| Crystal | Space group | measured | Theory | Bulk modulus B [GPa] |
|---|---|---|---|---|
| Pt3Rh6Se16 | P2/m | - | r2SCAN+rVV10 | 62 |
| ordered InAs0.875P0.125 | F-43m | - | r2SCAN+rVV10 | 61 |
| CsCu2TaS4 | Ama2 | - | r2SCAN+rVV10 | 27 |
| Re6GaAs13 | R3m | - | DFT-r2SCAN | 177 |
| CaHg2 | P6/mmm | - | DFT-r2SCAN | 46 |
| SrY2Sc7As2S8 | C2/m | - | DFT-r2SCAN | 92 |
| Th2GeSe | I4_1/amd | - | r2SCAN+rVV10 | 100 |
| Ca2Sb2O7 | Fd-3m | Ca2Sb2O7 (Imma): bulk modulus 154.6 GPa (295 K, high-pressure X-ray diffraction to 9.23 GPa) | DFT-r2SCAN | 164 |